Simulation summary

Li₂RhBi in F4̄3m, #216 by PBEsol → volume per atom 16.0 Å^3/atom
Sc₂Tl₂C in P3̄m1, #164 by PBEsol → volume per atom 19.5 Å^3/atom
TeCl₂F₂ in P4̄2₁m, #113 by r2SCAN+D4 → volume per atom 22.8 Å^3/atom
VCrH3 in P4/nmm by r2SCAN → volume per atom 7.5 Å^3/atom
LuRh₃H₄ in Pm3̄m, #221 by PBE → volume per atom 9.1 Å^3/atom
CaZr2N3 in Immm by r2SCAN → volume per atom 12.7 Å^3/atom
Ca3WO6 in P21/c by r2SCAN → volume per atom 12.8 Å^3/atom [measured: volume 12.91 Å³/atom (diffraction)]
Ba2SeCl2 in P-4m2 by r2SCAN+rVV10 → volume per atom 33.4 Å^3/atom